Computed values

compound; space group; system; measured; theory; remark; calculated band gap [eV]
ordered Ga0.5Al0.5Sb; P3m1, no. 156; -1% uniaxial strain parallel to [0001]; -; M08-HX; -; 3.10
Au3Cu; Pm-3m; -1% biaxial strain in the (110) plane; unstrained Au3Cu (ordered L1_2, Pm-3m): band gap = 0 eV (metallic, no gap); DFT-PBEsol; -; 0.00
Ba2CaH6; P-3m1; -; -; DFT (r2SCAN); -; 2.58
Ga4NPSbAs; I-4; -; -; mBJ; -; 1.33
SrCu2GeS3Se; P1; -; -; DFT-PBEsol; -; 0.84
ordered Cd0.8Mg0.2Te; I-4m2, no. 119; -; -; TASK; -; 2.26
GeSi3; R3m; -1.6% biaxial strain in the (0001) plane; -; GLLB-SC; -; 0.71
Zr2TiNb6; Fmmm, no. 69; -; -; WC; -; 0.00
RbHS; P21/m; -; -; r²SCAN+D3(BJ)-ATM; -; 3.73
L12 Pt3Ag; -; +2% uniaxial strain parallel to [110]; -; optB88-vdW; -; 0.00
zinc titanium nitride; I-42d, no. 122; +2.25% shear, axes [001] and [100]; -; hybrid DFT (HSE06); -; 2.75
CaZn2PBr3; Pm; -; -; DFT (r2SCAN); -; 2.26
Li2BeS2; Ibam, no. 72; -; -; mBEEF; -; 4.80
Mg2Zn2OTe3; Cm; -; -; B3LYP; -; 1.09
hafnium monosulfide; P6_3mc, no. 186; -; -; M06-SX; -; 0.16
Mg3Sn2Te5; C2/m; -; -; hybrid DFT (HSE06); -; 0.42
AuGeAs2; C2/m, no. 12; +3% (100) biaxial strain; -; hybrid DFT (HSE06); -; 0.00
SrPdMnSi2; F222, no. 22; -; -; hybrid DFT (HSE06); -; 0.00
fcc erbium dihydride; -; -; -; LDA+U; -; 0.00
ScAlN2; R3m; -3% biaxial strain in the (11-20) plane, other dimensions held; -; hybrid DFT (HSE06); -; 4.14
YPt5; F-43m; on the lattice of YAu5; -; optPBE-vdW; -; 0.00
PdAuZn; Cm, no. 8; -; -; HSEsol; -; 0.00
Zn2CdHgS3Se; Pm, no. 6; -; -; PBEsol+U; -; 0.47
clausthalite (lead monoselenide); -; +0.5% (110) biaxial strain; unstrained PbSe (Fm-3m): band gap = 0.28 eV (direct); DD-r²SCANH+SOC; doubtful: the gap is so narrow that the bands may be crossed or inverted; 0.14
SrMg2P2; P-3m1, no. 164; uniaxial ε_[0001] = +2.4%, ε⊥ = 0; -; DFT-PBEsol; -; 1.36
ZrNi6Si4; P-6m2, no. 187; -; -; PBEsol+DMFT; -; 0.00
RbZn2BO3Br2; R32; -; optical gap = 5.79 eV (UV absorption edge); r²SCAN+D4; -; 4.32
HfNb2TaC4; Pmm2, no. 25; -; -; hybrid DFT (HSE06); -; 0.00
In6TeS12; R-3; -; -; hybrid DFT (HSE06); doubtful: it relaxed to a cell whose proportions differ from the given one's by over 8%; 0.64
ZrTiZnN; P2/m, no. 10; -; -; WC; -; 0.00
ordered CdS0.75Te0.25; Cm, no. 8; -; -; HSEsol+SOC; -; 1.13
Fr2AgBiBr6; Fm-3m, no. 225; -; -; PBE0-1/3; -; 3.38